Computed values

With r2SCAN meta-GGA, we obtain for Au2InSeS2 in Cc, #9 a volume of 23.6 Å³ per atom.
With PET-OMat-S (machine-learned potential), we obtain for IrCo6Ni5 in Cmmm, #65 a volume of 11.2 Å³ per atom.
Calculations on Ga2In2B2AsSb5 in Pmm2, #25 (at 3 GPa) with r2SCAN meta-GGA yield a volume of 24.7 Å³ per atom.
With r2SCAN+rVV10, we obtain for Mo2WTe6 in C2/m, #12 a volume of 26.7 Å³ per atom.
Calculations on CsSrBi in P4/nmm, #129 (at 3 GPa) with PBEsol+D3(BJ) yield a volume of 39.6 Å³ per atom.
With GGA-PBEsol, we obtain for ZrCr6Ge6 in P6/mmm, #191 (under uniaxial strain of -1.5% in the [0001] direction) a volume of 13.5 Å³ per atom.
Calculations on LaIn3 in Pm-3m, #221 with r2SCAN meta-GGA yield a volume of 27.2 Å³ per atom.
Calculations on Pb2Zn2SeTe3 in P3m1 with r2SCAN meta-GGA yield a volume of 35.2 Å³ per atom.
Calculations on UReB3 in P6_3/mmc, #194 (ε_biax = +1.2% in the (0001) plane) with mBEEF yield a volume of 11.2 Å³ per atom. In the lab, unstrained UReB3 (P63/mmc) shows a volume of 11.40 Å³/atom (diffraction).
Calculations on Fr4MgP2 in R-3m, #166 with GGA-PBEsol yield a volume of 45.5 Å³ per atom.
With r2SCAN+D3(BJ), we obtain for TaTi2Se4Te2 in P3m1, #156 (ε_biax = -1% in the (0001) plane) a volume of 24.1 Å³ per atom.
Calculations on MnIr2Zn in P4/mmm, #123 with GGA-PBEsol (remark: not the ground state) yield a volume of 13.0 Å³ per atom.